Computed values

compound & space group & case & functional & remark & result & observed \\
\hline
SrScAs(100) surface & I4/mmm & 8.7 Å thick film & BEEF-vdW & doubtful: it includes the strain energy of another functional's geometry & surface energy per unit area 0.79 J m⁻² & - \\
Fe4PtPd & F-43m & Fe-site Mn, 1 of 16 replaced & PBEsol & - & lattice constant a 6.654 Å; average nearest-neighbor distance at the 6-coordinate dopant site 2.344 Å; atomic volume change ΔΩ/Ω0 0.000 % & - \\
CoPd3 & I4/mmm & - & mBEEF & - & total magnetic moment per atom 0.75 μ_B/atom & CoPd3 (alloy, Fm-3m): saturation moment per atom 0.85 μB (magnetic induction) \\
SrPtGa6 & P4/mmm & neutral Ga-on-Pt antisite, 32-atom cell, from the pure elements & r2SCAN & doubtful & ΔEf 2.04 eV & - \\
SnPbCd8Se2Te8 & Cmmm & - & PBEsol & - & density of states N(E) averaged over approximately EF ± 0.4 eV 0.324 states/eV per atom; SnCd4SeTe4–PbCd4SeTe4 mixing energy (I4/mmm endmembers as reference) 0.070 meV atom⁻¹ & - \\
Sc4C3 & I-43d & W substituting for Sc, 1 in 16 & PBEsol & - & optical reflectance for 589 nm light 46.76 %; imaginary refractive index (589 nm) 2.295; real part of the complex refractive index at 193 nm 2.024; imaginary refractive index (193 nm) 2.029 & - \\
W3Ag2(110) surface & C2/m & 8.4 Å thick film & r2SCAN & doubtful: it includes the strain energy of another functional's geometry & surface energy per unit area 2.16 J m⁻² & - \\
ScIrGa2 & P21/m & Sc-site Zr, 1 of 8 replaced & HSE06 & - & density of states N(E) averaged over approximately EF ± 0.4 eV 0.433 states/eV per atom & - \\
Nb3SBr7 & P3m1 & sheet, 1 layer & TASK & doubtful & CBM depth below vacuum 4.92 eV & - \\
La5CS4 & - & (110) surface slab, approximately 13 Å thick, {210} in cubic notation, with cerium replacing the outermost lanthanum & PBEsol & - & workfunction 2.63 eV & - \\
CrVP2O8F2 & P-1 & - & PBEsol & - & lattice constant a 5.068 Å; length of lattice vector b 5.123 Å; cell parameter along the c axis 7.191 Å & - \\
La2Ni2Sn & P4/mbm & - & MS0 & - & density of states N(E) averaged over approximately EF ± 0.4 eV 0.704 states/eV per atom & - \\
CrCo7 & Fm-3m & Mn substituting for Cr, 1 in 4 & r2SCAN & - & lattice constant a 7.078 Å; average nearest-neighbor distance at the 12-coordinate dopant site 2.513 Å; atomic volume change ΔΩ/Ω0 -0.001 % & - \\
Ta2Mo2CN3 & P3m1 & - & r2SCAN & - & heat of formation -0.66 eV atom⁻¹ & - \\
Mg4SiGeO8 & P3m1 & - & PBEsol & - & hole eff. mass (directional harmonic avg.) 3.539 mₑ; GH 64.47 GPa; isotropic Young's modulus in the Voigt–Reuss–Hill (VRH) scheme 163.0 GPa; highest Gamma-point phonon wavenumber of the calculated cell 927.1 1/cm; Mg2SiO4–Mg2GeO4 mixing energy (P-3m1 endmembers as reference) 1.180 meV atom⁻¹; νH 0.265 & - \\
NaAg3TiTe4 & P-43m & Ag-site Mg, 1 of 12 replaced & PBEsol+DMFT & - & largest local d moment surviving at long times in the paramagnet 0.644 μ_B; maximum instantaneous local moment of a d shell 1.614 μ_B & - \\
Cs2IBr3F2 & I4mm & - & HISS & doubtful: it includes the strain energy of another functional's geometry & CsI2F–CsBr2F mixing energy (P4/mmm endmembers as reference) -25.35 meV atom⁻¹ & - \\
Ru4Al5Ge & Cmmm & - & PBEsol+DMFT & - & largest local d moment surviving at long times in the paramagnet 0.033 μ_B; maximum instantaneous local moment of a d shell 1.381 μ_B; quasiparticle mass renormalization 1.062 & - \\
Be4SbAsN6 & Cm & - & r2SCAN & - & density ρ 4.776 g/cc; nearest-neighbor distance averaged over all atoms 1.770 Å; lattice constant a 5.113 Å; length of lattice vector b 8.922 Å; cell parameter along the c axis 4.828 Å; conventional unit cell angle β 90.14 degrees & - \\
TaNbCAs & P-6m2 & As-site Si (next to 6 Nb), 1 of 8 replaced & OFR2 & doubtful: it includes the strain energy of another functional's geometry & ΔE_sub 0.53 eV & - \\
PtCu3 & I4/mmm & Pd substituting for Cu (site 2 of 2), 1 in 24 & PBEsol & - & ΔE_sub 0.15 eV & - \\
Rb2CdF2Cl2(100) surface & I4/mmm & 4.6 Å thick film & r2SCAN+D3(BJ)-ATM & - & IP 6.60 eV & - \\
vanadium digermanide (VGe2) & P6222 & - & PBEsol+SOC & - & density of states N(E) averaged over approximately EF ± 0.4 eV 0.528 states/eV per atom & - \\
zinc telluride (ZnTe) & P42/mnm & (100) surface, 7.4 Å thick film & HSE06 & - & computed minimum direct energy gap 1.726 eV & bulk ZnTe (F-43m): band gap 2.3 eV (bulk) \\
cesium silver bismuth chloride (Cs2AgBiCl6) & I4/m & (100) surface, 7.5 Å thick film & HSE06 & - & CBM depth below vacuum 3.32 eV & - \\
CaMgP2Se6 & R3 & 2D sheet, 2-layer & vdW-DF-cx & - & CBM depth below vacuum 3.82 eV & - \\
Au4Al3 & I4/mmm & (110) surface, 4.9 Å film & SevenNet-0 (machine-learned potential) & - & surface energy per unit area 0.42 J m⁻² & - \\
SnSi7 & P21/m & - & PBEsol & - & density of states N(E) averaged over approximately EF ± 0.4 eV 0.144 states/eV per atom & - \\
Ru8SeCl19Br4 & Amm2 & - & rVV10 & - & density of states N(E) averaged over approximately EF ± 0.4 eV 0.744 states/eV per atom & - \\
As2O3 & C2 & Pb substituting for As, 1 in 12 & r2SCAN+D3(BJ) & - & lattice constant a 8.450 Å; length of lattice vector b 4.578 Å; cell parameter along the c axis 5.268 Å; average nearest-neighbor distance at the 3-coordinate dopant site 2.215 Å; atomic volume change ΔΩ/Ω0 2.710 % & - \\
CrPd2Au & P4/mmm & - & HSE06 & doubtful: the run may have ended in a false, metastable or unconverged electronic or spin state & total magnetic moment per atom 0.98 μ_B/atom & - \\
TiNi6Ga & P4/mmm & - & r2SCAN & - & atomic volume 11.2 Å³/atom & - \\